| compound | symmetry | case | functional | remark | calculated energy band gap [eV] | experiment |
|---|---|---|---|---|---|---|
| LaLu3S8 | P1 | - | DSH | - | 3.18 | - |
| AuCuLu$_{10}$ | I4/mmm | uniaxial strain ∥ [001]: +1.2% | DFT-PBEsol | - | 0.00 | - |
| Ga$_{2}$Ge$_{2}$La | I4/mmm | - | BEEF-vdW | - | 0.00 | - |
| Ga$_{3}$P$_{2}$Sb | I$\bar{4}$m2 | +2.4% (001) biaxial strain | DFT-HSE06 | - | 1.14 | Ga3P2Sb (alloy, F-43m): band gap 1.7 eV (film, spectroscopic ellipsometry) |
| Ag$_{2}$Ba$_{2}$S$_{2}$Se$_{3}$TeY$_{2}$ | Cm | - | RS-DDH | - | 1.79 | - |
| Cd2HfSnO6 | R3 | +3% biaxial strain in the (0001) plane | LC-ωPBE | - | 8.73 | - |
| ordered Hf$_{0.5}$Ti$_{0.5}$B$_{2}$ | Immm | - | DFT (LDA) | - | 0.00 | - |
| rhombohedral RaCaSe2 (radium calcium selenide) | R-3m, No. 166 | keeping the RaPbSe2 lattice | DFT-PBEsol | - | 1.88 | - |
| LaScZn$_{2}$ | Fm$\bar{3}$m | - | DFT-HSE06 | - | 0.00 | - |
| Cl$_{6}$CsNb | R$\bar{3}$ | under 8 GPa | GLLB-SC | - | 3.42 | - |
| AlHfIrOs | F$\bar{4}$3m | - | TPSS | - | 0.42 | - |
| AuCdSr$_{2}$ | Amm2 | fixed Sr$_{2}$MgAu cell | DFT-HSE06 | - | 0.00 | - |
| Ag$_{2}$AsBa$_{4}$P | P2/m | - | HISS | - | 1.26 | - |
| LaO$_{8}$V$_{2}$Y | I$\bar{4}$ | -3% (100) biaxial strain | HISS | - | 5.02 | - |
| Bi$_{2}$S$_{2}$Se | R$\bar{3}$m | uniaxial strain ∥ [1$\bar{1}$00]: -0.8% | HSE06+D3(BJ) | - | 1.20 | - |
| LaInO3 | P63/mmc | -2% uniaxial strain along [11-20] | DFT-HSE06 | - | 3.66 | - |
| Ni4SnSiO8 | F-43m | at 8 GPa | DD-r2SCANH | - | 3.58 | - |
| CaO | Cmcm | - | SCAN | - | 3.83 | CaO (Fm-3m): band gap 7.0 eV |
| Mn5Fe | Cmmm | - | OFR2 | doubtful | 0.00 | - |
| hexagonal OZr | - | - | DFT-HSE06 | - | 0.00 | - |
| AgAlTe$_{4}$Zn$_{2}$ | I$\bar{4}$2m | - | DFT-HSE06 | - | 2.02 | - |
| GeNiTi | Pnma | +0.75% (001) biaxial strain | r2SCAN+rVV10 | - | 0.00 | - |
| BaCa$_{3}$Ge$_{4}$Zn$_{4}$ | C2/m | - | DFT-HSE06 | - | 0.00 | - |
| BaPd$_{2}$Sn$_{2}$ | C2/m | uniaxial strain ∥ [100]: +1.6% | optB88-vdW | - | 0.00 | - |
| Li2BaTiO4 | I-42m | +0.75% uniaxial strain along [001] | DFT-PBEsol | - | 4.48 | - |
| F$_{2}$OSe | P2$_{1}$/m | under 4 GPa | r2SCAN+D3(BJ) | - | 4.01 | - |
| Al$_{3}$As$_{3}$In$_{2}$P$_{2}$ | R3m | -1% (0001) biaxial strain | DFT-HSE06 | - | 2.08 | - |
| Na2Ga2SeTe3 | C2 | - | PBE0+SOC | - | 2.88 | - |
| CaGePdZn | R3m | - | DFT-PBEsol | - | 0.00 | - |
| Ga$_{2}$InPSb$_{2}$ | P3m1 | - | r2SCAN+D3(BJ) | - | 0.00 | - |
| Cs2TiBr5I | I4mm | - | DFT-PBEsol | - | 1.08 | - |
| La2Pb2S3OCl2 | Pm | - | DFT-HSE06 | - | 2.29 | - |